Calculated properties

## hexagonal C1 Si1 in P$\bar{6}$m2, no. 187
rev-vdW-DF2 results
remark: doubtful: it includes the strain energy of another functional's geometry
ΔE (vs. R3m phase): 1319 meV atom⁻¹

## orthorhombic intermetallic Gd$_2$Cd$_3$Bi$_4$ in Cmce, no. 64
PBE+U results
net magnetic moment μ: 1.63 μB/atom

## trigonal Ge3 S2 Te1 in P$\bar{3}$m1, no. 164
GGA-PBE results
remark: without LO-TO splitting
highest phonon wavenumber at q = 0 (without LO–TO splitting): 234 cm⁻¹

## tetragonal ordered Mg$_{0.5}$Zn$_{0.5}$O in P4/mmm, no. 123
PBE0@PBE results
calculated bandgap energy: 4.46 eV
experiment: Mg0.5Zn0.5O (alloy, P63mc): band gap = 4.5 eV (film)

## cubic rubidium calcium cadmium chloride (Rb$_4$Ca$_3$CdCl$_{12}$) in Im$\bar{3}$m, no. 229, under uniaxial strain of -0.75% in the [001] direction
PET-MAD-S 1.6 (machine-learned potential) results
mean atomic volume: 30.1 Å³ per atom

## MgGeZnO3 in P3m1
GGA-PBEsol results
remark: doubtful
orientationally averaged electronic relative permittivity ε$_r$,∞: 5.983

## trigonal hafnium titanium molybdenum nitride (HfTi$_2$MoN$_4$) in P3m1, no. 156, pressurized to 4.5 GPa
GGA-PBEsol results
mean atomic volume: 9.8 Å³ per atom

## rhombohedral ordered Sc$_{0.8}$Ga$_{0.2}$N in R$\bar{3}$m, no. 166
PBE0 results
calculated bandgap energy: 2.04 eV

## monoclinic barium hafnium titanium oxide (Ba$_3$HfTi$_2$O$_9$) in Cm, no. 8, ε$_{biax}$ = -0.75% in the (001) plane
GGA-PBEsol results
longest Ba–X distance (X = first-shell neighbor): 2.900 Å
(001) out-of-plane strain: 0.360 %

## 4H-Ge in P6$_3$/mmc, no. 194, ε$_{biax}$ = -1.2% in the (0001) plane
GFN1-xTB (tight binding) results
mean atomic volume: 24.0 Å³ per atom
experiment: unstrained Ge (Fd-3m): volume = 22.64 Å³/atom (298 K, diffraction)

## ZnRh$_2$O$_4$ spinel
GGA-PBEsol results
calculated minimum vertical band gap: 0.855 eV
experiment: band gap = 2.1 eV (normal spinel, approximate; ligand-field gap)

## La2FeAlO6 in R-3
PET-OMat-S (machine-learned potential) results
mean atomic volume: 11.5 Å³ per atom

## Mo2SSe2Te in P21/m, +2.4% biaxial strain in the (001) plane, other dimensions held
PBE+D3(BJ) results
directional harmonic mean hole mass ⟨1/m$_h$*⟩⁻¹: 0.965 m0
total energy per atom referenced to zero strain: 14.48 meV atom⁻¹
average in-plane normal stress (+ tensile, − compressive): 4.614 GPa

## tetragonal ordered HgS$_{0.8}$Se$_{0.2}$ in I$\bar{4}$m2, no. 119
GGA-PBEsol results
remark: doubtful
c$_{44}$: 22.75 GPa
Poisson's ratio from the Hill-averaged bulk and shear moduli: 0.382
longitudinal sound velocity v$_l$ (polycrystalline): 3.189 km/s
isotropic aggregate V$_S$: 1.393 km/s
Debye temperature from elastic wave velocities: 157.7 K

## FePt3Si4 in R3
GGA-PBE results
calculated bandgap energy: 0.00 eV

## orthorhombic ordered Zr$_{1.5}$Hf$_{1.5}$N$_4$ in Imm2, no. 44
r²SCAN results
electron band mass: 0.30 m0

## tetragonal hafnium titanium vanadium nitride (HfTiVN$_3$) in I4mm, no. 107, ε$_{biax}$ = +1.2% in the (001) plane
PET-OMat-S (machine-learned potential) results
mean atomic volume: 10.4 Å³ per atom

## Al4PSbAs2 in I-4
GFN1-xTB (tight binding) results
mean atomic volume: 22.3 Å³ per atom

## trigonal titanium yttrium oxide (TiYO$_3$) in P3m1, no. 156
LDA results
electronic density of states near the Fermi level (within about 0.2 eV): 0.547 states/eV per atom
spin polarisation in the vicinity of the Fermi level: 63.72 %
largest local magnetic moment (spin contribution): 0.488 Bohr magnetons
experiment: TiYO3 (Pnma): ordered moment = 0.77 μB (powder, for Ti, low temperature, neutron diffraction)

## Zn3HgTe4 in P-43m, P-43m order
GGA-PBEsol results
cell parameter a: 6.179 Å
density: 6.385 g/cc
average nearest-neighbour interatomic distance: 2.659 Å

## orthorhombic hafnium tungsten oxide (HfWO$_5$) in Pmc2$_1$, no. 26, lattice parameters set to TiWO$_5$ values
revTPSS results
remark: doubtful
directional harmonic mean hole mass ⟨1/m$_h$*⟩⁻¹: 4.446 m0

## orthorhombic aluminum tantalum oxide (AlTaO$_4$) in Cmmm, no. 65
GGA-PBE results
remark: without LO-TO splitting
highest phonon wavenumber at q = 0 (without LO–TO splitting): 821 cm⁻¹

## trigonal lanthanum yttrium selenide (LaYSe$_3$) in P3m1, no. 156
MACE-MPA-0 (machine-learned potential) results
min. optical phonon freq. at Γ (imag. as negative): 57.38 cm⁻¹

## orthorhombic intermetallic Nb$_3$Mo$_3$Al$_2$ in Pmm2, no. 25
GGA-PBEsol results
electronic density of states near the Fermi level (within about 0.2 eV): 0.907 states/eV per atom